Calculations on tetragonal Sr₂AlNbO₆ in P4/mmm with PW91 yield a me* of 0.41 m_0.

Calculations on hexagonal HfSiC₂ in P6₃mc with GGA-PBE (remark: without LO-TO splitting) yield a highest optical phonon frequency at Γ of 821 1/cm.

With GGA-PBEsol, we obtain for Li3Mn3SbO8 in C2/m (+1.2% biaxial strain in the (001) plane) a magnetic moment of 0.20 μB/atom.

Calculations on ZrSi2N4 in Pm (-3.6% uniaxial strain along [010], other dimensions held) with GFN1-xTB (tight binding) yield a strain-induced change in total energy of 11.04 meV atom⁻¹ and a uniaxial stress (tension positive) of -10.23 GPa.

Calculations on Zn2SeTe in P3m1 (at 8 GPa) with DFT-LDA yield a mean atomic volume of 21.7 Å3/atom.

Calculations on ZrS2 in P42/nmc with HSE06 hybrid DFT yield a calculated band-gap energy of 1.65 eV. Experimentally, ZrS2 (C6, P-3m1) has a band gap of 1.68 eV (indirect).

Calculations on trigonal Se in P3₁21 with r2SCAN meta-GGA yield a calculated band-gap energy of 0.65 eV. Experiment gives it a band gap of 1.8 eV (298 K).

Calculations on a sheet of FeI2 with GGA-PBEsol yield an electronic density of states near the Fermi level (within about 0.2 eV) of 1.141 states/eV per atom, a spin polarization ratio near the Fermi energy of -99.94 % and a largest on-site spin moment of 3.414 μB.

With PET-OMat-S (machine-learned potential), we obtain for orthorhombic Pb₄C₃Ge in Amm2 (-1% [001] uniaxial strain) a mean atomic volume of 22.5 Å3/atom.

Calculations on rhombohedral MgZnSi₂O₆ in R3 with MACE-MPA-0 (machine-learned potential) yield a mean atomic volume of 9.2 Å3/atom.

Calculations on trigonal AlBNP in P3m1 (-3% isotropic strain within the (0001) plane) with GGA-PBEsol yield a directionally averaged hole effective mass (harmonic mean) of 0.388 m_0, a strain-induced change in total energy of 30.07 meV atom⁻¹ and a mean biaxial stress (tension positive) of -14.75 GPa.

Calculations on TiSiO4 in F-43m with GGA-PBEsol (remark: doubtful: it includes the strain energy of another functional's geometry) yield a ΔHf of -2.94 eV atom⁻¹.

With LDA (VWN), we obtain for rock-salt AlP (remark: doubtful: it includes the strain energy of another functional's geometry) an E − EWZ of 214.2 meV atom⁻¹.

With GGA-PBEsol, we obtain for rhombohedral Si₂GeSn in R3m a mean atomic volume of 24.2 Å3/atom.

Calculations on trigonal In₂BN₃ in P3m1 with PW91 yield a calculated Eg (direct) of 0.269 eV.

With HSE06@PBE, we obtain for trigonal GeSi₄C₅ in P3m1 a calculated band-gap energy of 2.28 eV.

With DFT-LDA, we obtain for LiLaNb2O7 in I-4m2 a ΔHf of -3.21 eV atom⁻¹.

With DFT-LDA, we obtain for HfTaFe4 in P63mc a magnetic moment of 0.78 μB/atom.

Calculations on rock-salt SrSe in Fm-3m with HSE03 yield a calculated Eg (direct) of 3.466 eV. As measured, SrSe (Fm-3m) has a smallest direct gap of 4.47 eV (NaCl structure, 2 K, at X).

Calculations on Ca2AuAs in Fm-3m (+1.5% biaxial strain in the (110) plane) with GGA-PBE yield a strain-induced change in total energy of 3.147 meV atom⁻¹ and a mean biaxial stress (tension positive) of 1.362 GPa.

Calculations on HfZrSi2O8 in C2/m with HSEsol yield a calculated Eg (direct) of 4.290 eV.

Calculations on Pd2Si in P63/mmc with r2SCAN meta-GGA yield a mean atomic volume of 14.1 Å3/atom. In the lab, Pd2Si (P-62m) shows a volume of 13.94 Å³/atom (diffraction).

With GGA-PBE, we obtain for TiPtSiGe in Pmn21 (+1% uniaxial strain along [100]) a strain-induced change in total energy of 0.511 meV atom⁻¹ and a uniaxial stress (tension positive) of 1.131 GPa.

Calculations on orthorhombic AgSbPCl in Amm2 (at 1.5 GPa) with PBE+D3(BJ) yield a maximum distance from Sb to its first-shell neighbors of 3.081 angstrom and a volume change of -2.474 %.